DFT results

formula & space group & case & observed & method & remark & result \\
\hline
potassium hexafluoroosmate(V) & R-3 & - & - & HSE06 & - & heat of formation -2.29 eV per atom \\
GaAu2BaGe & I-4m2 & - & - & LDA (VWN) & - & near-Fermi-level density of states (DOS, window half-width ≈ 0.2 eV) 0.459 states/eV per atom \\
Mg6ZnO7 & R-3m & - & - & WC & - & computed band-gap energy 3.50 eV \\
SnAg7 & Fm-3m & ε_biax = +1.5% in the (111) plane & - & HSE12s & - & near-Fermi-level density of states (DOS, window half-width ≈ 0.2 eV) 0.272 states/eV per atom; E_strained − E_unstrained 3.321 meV atom⁻¹; average in-plane stress (tensile positive) 1.852 GPa \\
Al2AsSb & P3m1 & ε_biax = -1% in the (0001) plane & - & r2SCAN & - & unit cell dimension a 4.138 angstrom; unit cell dimension c 6.932 angstrom; ρ 4.049 g cm⁻³; average nearest-neighbor distance 2.512 angstrom; shortest Al–neighbor distance in the first coordination shell 2.470 angstrom; distance from Al to its farthest first-shell neighbor 2.670 angstrom \\
HfGeO4 & Cmmm & - & - & mTASK & - & electron effective mass 0.38 mₑ \\
MoW3Se8 & P-6m2 & ε_biax = -1.2% in the (0001) plane & - & r²SCAN+rVV10 & - & lowest zone-center optical phonon frequency (negative if imaginary) 15.42 cm-1 \\
AuSrBaAs & F-43m & constrained to the BaSrAuSb lattice & - & LDA & - & computed band-gap energy 0.44 eV \\
Ti3ZrS8 & R-3m & 1.5 GPa & - & LDA & - & atomic volume 18.4 Å^3/atom \\
η-Sn4Au & Ccce & - & Sn4Au (Aea2): volume = 24.84 Å³/atom (diffraction) & PET-OMAD-S (machine-learned potential) & - & atomic volume 24.8 Å^3/atom \\
Cu2ZnSnS2TeSe & Cm & - & - & PBEsol & - & heat of formation -0.35 eV per atom \\
Hf2PbSrS4O2 & Imm2 & - & - & PBEsol & - & reciprocal of the direction-averaged inverse hole effective mass 0.661 mₑ; arithmetic mean of the Voigt and Reuss shear moduli 35.05 GPa; E_VRH 91.66 GPa; highest zone-center phonon frequency of the computed cell 727.0 cm-1; Poisson's ratio (Voigt–Reuss–Hill average) 0.307; polycrystalline longitudinal elastic wave velocity vl 4.343 km/s \\
TaNi2In & Fm-3m & - & - & PBEsol & - & heat of formation -0.20 eV per atom \\
Ba2CaF6 & Immm & - & - & SevenNet-0 (machine-learned potential) & - & arithmetic mean of the Voigt and Reuss shear moduli 11.82 GPa; E_VRH 33.08 GPa; Poisson's ratio (Voigt–Reuss–Hill average) 0.399; polycrystalline longitudinal elastic wave velocity vl 4.041 km/s; aggregate shear-wave velocity VS 1.658 km/s; elastic Debye temperature θD 211.7 K \\
In4NAs2Sb & I-4 & - & - & LDA & without LO-TO splitting & highest optical phonon frequency at Γ 471 cm-1 \\
CdZnBaO3 & Imm2 & - & - & HISS+SOC & - & computed band-gap energy 3.04 eV \\
Mg3SSeTe & Cm & - & - & SevenNet-0 (machine-learned potential) & - & bulk modulus B0 42 GPa \\
Sn2Cu2Ca & C2/m & - & - & r2SCAN & - & lowest zone-center optical phonon frequency (negative if imaginary) 96.32 cm-1 \\
CsPSO2 & Immm & - & - & LDA & - & electron effective mass 2.30 mₑ \\
Mg2YPd3 & P4/mmm & - & - & optB88-vdW & - & near-Fermi-level density of states (DOS, window half-width ≈ 0.2 eV) 0.454 states/eV per atom \\
delafossite AgLuO2 & R-3m & - & - & SevenNet-0 (machine-learned potential) & - & highest zone-center phonon frequency of the computed cell 633.8 cm-1 \\
WSSe & P-3m1 & (0001) plane strained biaxially by -2.4%, remaining dimensions unchanged & WSSe (P3m1): optical gap = 1.9 eV (film, 1 layer, 0 K, photoluminescence) & r²SCAN+D3(BJ) & - & computed band-gap energy 0.99 eV \\
Pd2Rb3CsH8 & P-4 & - & - & PBEsol & - & aggregate shear-wave velocity VS 1.325 km/s; elastic Debye temperature θD 159.4 K \\
Be2CdS3 & I-4m2 & - & - & LDA & - & C33 145.5 GPa; C44 49.83 GPa; Poisson's ratio (Voigt–Reuss–Hill average) 0.296; polycrystalline longitudinal elastic wave velocity vl 6.210 km/s; aggregate shear-wave velocity VS 3.340 km/s; elastic Debye temperature θD 433.9 K \\
ZnAu2Sc & Fm-3m & - & - & r²SCAN+D3(BJ)-ATM+SOC & - & near-Fermi-level density of states (DOS, window half-width ≈ 0.2 eV) 0.432 states/eV per atom; mean Fermi velocity ⟨vF⟩ 7.353 10⁵ m/s \\
zirconium disulphide & P6_3mc & - & ZrS2 (P-3m1): highest zone-centre phonon = 335 cm⁻¹ (Raman at room temperature) & PET-OMat-S+D3(BJ) (machine-learned potential) & without LO-TO splitting & highest optical phonon frequency at Γ 346 cm-1 \\
AlMo2Sb3 & P-4m2 & - & - & TASK & - & net magnetization 0.28 μB per atom \\
In7P2As5 & R3m & - & - & PET-OMAD-S (machine-learned potential) & - & C44 22.74 GPa; Poisson's ratio (Voigt–Reuss–Hill average) 0.293; empirically estimated Vickers hardness 4.015 GPa; polycrystalline longitudinal elastic wave velocity vl 4.115 km/s; aggregate shear-wave velocity VS 2.226 km/s; elastic Debye temperature θD 245.3 K \\
BaAl2O4 & P6322 & +0.75% uniaxial strain along [1-100] & unstrained BaAl2O4 (P6322): volume = 14.82 Å³/atom (diffraction) & B3LYP+SOC & - & atomic volume 15.3 Å^3/atom \\
Cs2HfSe3 & Cmcm & - & - & PBEsol & - & arithmetic mean of the Voigt and Reuss shear moduli 8.61 GPa; E_VRH 22.79 GPa; Poisson's ratio (Voigt–Reuss–Hill average) 0.324; polycrystalline longitudinal elastic wave velocity vl 2.509 km/s; aggregate shear-wave velocity VS 1.280 km/s \\
GaSi5 & P-3m1 & - & - & PET-MAD-S 1.6 (machine-learned potential) & doubtful: it relaxed to a cell whose proportions differ from the given one's by over 8% & atomic volume 14.7 Å^3/atom \\
GaCoRuGe & F-43m & - & - & r2SCAN & - & atomic volume 12.7 Å^3/atom \\